DFT results

Crystal, Symmetry, Case, Theory, Remark, Result, experimental value
Mg2S3TeZn2, R3m, under biaxial strain of +1.5% in the (0001) plane, r2SCAN meta-GGA, -, wavenumber of the lowest-lying optical phonon at the Brillouin zone centre (negative if imaginary) 36.18 cm-1, -
C4NbSiV2, P3m1, -, r2SCAN meta-GGA, -, mean density of states in a window of roughly ±0.2 eV centred on EF 0.581 states/eV per atom, -
AuGeLu, P63mc, "ε_[1-100] = +1%, uniaxial", DFT (PBEsol), doubtful, EPC constant λ 0.158; electron MFP at room temperature 17.91 nm, -
AlAsGaSb, R3m, -, DFT (PBEsol), -, wavenumber of the lowest-lying optical phonon at the Brillouin zone centre (negative if imaginary) 49.46 cm-1; average lattice thermal conductivity at room temperature 22.70 W/mK; lattice thermal conductivity perpendicular to the c axis at room temperature 22.67 W/mK; κL along the c axis at room temperature 22.78 W/mK; average κL at room temperature (isotopically pure) 23.08 W/mK, -
AlAsGa3Sb3, Pmm2, under biaxial strain of -2.4% in the (100) plane, r2SCAN meta-GGA, -, wavenumber of the lowest-lying optical phonon at the Brillouin zone centre (negative if imaginary) 54.99 cm-1, -
AgF, P63/mmc, under biaxial strain of +2.4% in the (0001) plane, HSE06 hybrid DFT, doubtful: it relaxed to a cell whose proportions differ from the given one's by over 8%, wavenumber of the lowest-lying optical phonon at the Brillouin zone centre (negative if imaginary) 58.58 cm-1, -
CaMgAsO4F, C2/c, at 8 GPa, r2SCAN meta-GGA, -, lattice parameter along the a axis 6.524 Å; cell parameter along the b axis 8.807 Å; length of lattice vector c 6.833 Å; density 4.092 g/cm^3; mean NN distance 1.793 Å; minimum first-shell coordination distance d_min of Ca 2.212 Å, "CaMgAsO4F (tilasite, C2/c) at ambient pressure: density 3.77 g/cm³ (single crystal); CaMgAsO4F (C2/c): a = 6.691, b = 8.958, c = 7.577 Å (powder X-ray diffraction, on the paper's own axes)"
HfNBr, Pmmn, -, MN12-SX, -, theoretical Eg^dir 3.413 eV, -
Al2Se2Te, I41md, 4 GPa, HSE06 hybrid DFT, -, theoretical VBM–CBM gap 3.09 eV, -
Cd3HgSTe3, Pm, -, PET-OMat-S (machine-learned potential), without LO-TO splitting, highest-frequency Γ mode without LO–TO splitting 226 cm-1, -
CsLuO2, P63/mmc, -, DFT (PBEsol), -, theoretical Eg^dir 2.859 eV, -
Br2Cl2CsOV, C2, -, DFT (PBEsol), -, bulk modulus K 8 GPa, -
Se2SnTe2Ti, C2/m, -, DFT (PBEsol), without LO-TO splitting, highest-frequency Γ mode without LO–TO splitting 260 cm-1, -
Cl4Ti, I-42m, -, HSE06+D3, -, theoretical VBM–CBM gap 4.75 eV, -
FeMo2Mn, F-43m, -, MACE-MPA-0 (machine-learned potential), -, vL (polycrystal) 5.842 km s⁻¹; S-wave velocity of the polycrystalline material 3.043 km s⁻¹; Debye temperature from elastic constants 420.5 K, -
GeSnSr2Zn2, P-6m2, -, HSE06 hybrid DFT, doubtful: it includes the strain energy of another functional's geometry, formation energy -0.55 eV atom⁻¹, -
orthorhombic Br3CsPb, -, "ε_[010] = +0.8%, uniaxial", r2SCAN meta-GGA, -, volume per atom 38.6 Å^3/atom, "unstrained Br3CsPb (Pnma): volume 39.66 Å³/atom (293 K, diffraction)"
Ta2Pb, I4/mmm, -1.2% biaxial strain in the (110) plane, HSE06 hybrid DFT, -, theoretical VBM–CBM gap 0.00 eV, -
CrIrSe, Cmcm, -, optB88-vdW, -, volume per atom 18.3 Å^3/atom, -
O4SiSr2, P21/m, 4 GPa, r2SCAN meta-GGA, -, static dielectric constant κ 12.8, -
O2Rb2Zn, Ibam, same cell size and shape as K2ZnO2, r2SCAN meta-GGA, -, "wavenumber of the lowest-lying optical phonon at the Brillouin zone centre (negative if imaginary) 56.92 cm-1; orientationally averaged electronic relative permittivity εr,∞ 3.314; directionally averaged long-wavelength refractive index 1.820", -
CsH4K3, I4/mmm, 1.5 GPa, DD-r2SCANH, -, theoretical VBM–CBM gap 5.12 eV, -
Al2GaInN5Sc, Cm, -, r2SCAN meta-GGA, -, lattice parameter along the a axis 16.93 Å; cell parameter along the b axis 3.251 Å; length of lattice vector c 4.640 Å; density 4.775 g/cm^3; mean NN distance 1.947 Å; conventional unit cell angle β 105.7 degrees, -
AlGaIn4N6, Pm, "ε_[100] = -1%, uniaxial", DFT (PBEsol), without LO-TO splitting, highest-frequency Γ mode without LO–TO splitting 669 cm-1, -